We ran DFT-r2SCAN on niobium monoboride (NbB) [I41/amd] and found that its volume is 11.4 Å³ per atom. When NbB (Cmcm) is measured, the volume is 11.39 Å³/atom (diffraction).

When HgTaNbO6 [Pc] is calculated with DFT-HSE06, the volume is 12.9 Å³ per atom.

When NaScS2 [R-3m] is calculated with DFT-r2SCAN, the volume is 20.1 Å³ per atom.

When PdSb2 [Pa-3] is calculated with DFT-r2SCAN, the volume is 23.1 Å³ per atom. As measured, it has a volume of 22.45 Å³/atom (diffraction).

When Tl2CdSnSe4 [Cmcm] is calculated with r²SCAN+rVV10, the volume is 27.8 Å³ per atom.

When NbV2O7 [R-3m] is calculated with DFT-r2SCAN, the volume is 18.9 Å³ per atom.

We ran HSEsol on Rb2Zn3TeS3 [P21/c] and found that its volume is 25.9 Å³ per atom.

We ran r²SCAN+U+rVV10 on vanadium dioxyfluoride (VO2F) [Pmn21] and found that its volume is 11.4 Å³ per atom.

We ran r²SCAN+rVV10 on NaZn4Sb3 [P-6m2] and found that its volume is 24.6 Å³ per atom. As measured, NaZn4Sb3 (P63/mmc) has a volume of 24.94 Å³/atom (295 K, diffraction).

When Tl2CuRhBr6 [I4/m] (no spin) is calculated with r²SCAN+rVV10, the volume is 26.3 Å³ per atom.

We ran r²SCAN+rVV10 on Al2(CN2)3 [C2/m] and found that its volume is 10.5 Å³ per atom.

We ran DFT-r2SCAN on La2Ni6Be11 [R-3m] and found that its volume is 11.2 Å³ per atom.

We ran DFT-r2SCAN on CsBaRhH6 [F-43m] and found that its volume is 16.3 Å³ per atom.

We ran DFT-HSE06 on RbCu2P [R-3m] and found that its volume is 27.5 Å³ per atom.

We ran DFT-r2SCAN on Na4NiFe3O8 [C2/m] and found that its volume is 10.4 Å³ per atom.

When Pb8Te7I2 [C2/m] is calculated with r²SCAN+rVV10, the volume is 36.1 Å³ per atom.

When NaCu3Mn4O12 [Im-3] is calculated with DFT-r2SCAN, the volume is 9.1 Å³ per atom.

We ran DFT-r2SCAN on Eu2PtN2 [I4/mmm] and found that its volume is 16.4 Å³ per atom.

When CuVO3 [R32] is calculated with DFT-PBE, the volume is 51.3 Å³ per atom.

We ran DFT-r2SCAN on Ti2Co4GeAs [P4/mmm] and found that its volume is 12.3 Å³ per atom.

When BaMoO3 [C2/c] is calculated with r²SCAN+U, the volume is 14.1 Å³ per atom.

We ran DFT-r2SCAN on BeZrN2 [P3m1] and found that its volume is 10.6 Å³ per atom.

We ran r²SCAN+U on bismuth manganite (BiMnO3) [P21/c] and found that its volume is 12.2 Å³ per atom.

When silver(I) telluride (Ag2Te) [Pn-3m] is calculated with DFT-PBE, the volume is 37.8 Å³ per atom. When Ag2Te (P21/c) is measured, the volume is 22.56 Å³/atom (297 K, diffraction).

We ran r²SCANh on manganese antimonate (MnSb2O6) [P42/mnm] and found that its volume is 11.6 Å³ per atom. In the lab, MnSb2O6 (P321) shows a volume of 11.75 Å³/atom (diffraction).

When ZrNiSb [Pnma] is calculated with DFT-PBE, the volume is 18.1 Å³ per atom.

We ran r²SCAN+rVV10 on AcOI2 [C2/m] and found that its volume is 31.8 Å³ per atom.

When UIrSi [Cmcm] is calculated with DFT-r2SCAN, the volume is 19.1 Å³ per atom.

When MnFeO2 [Pnma] is calculated with r²SCAN+U, the volume is 12.3 Å³ per atom.

When bismuth fluoride (BiF3) [Fm-3m] is calculated with DFT-PBE, the volume is 12.1 Å³ per atom. As measured, it has a volume of 12.09 Å³/atom (295 K, diffraction).

When KLiF2 [I-42d] is calculated with DFT-r2SCAN, the volume is 13.8 Å³ per atom.

When iron(II) perrhenate (FeRe2O8) [P21] is calculated with r²SCAN+U, the volume is 17.1 Å³ per atom.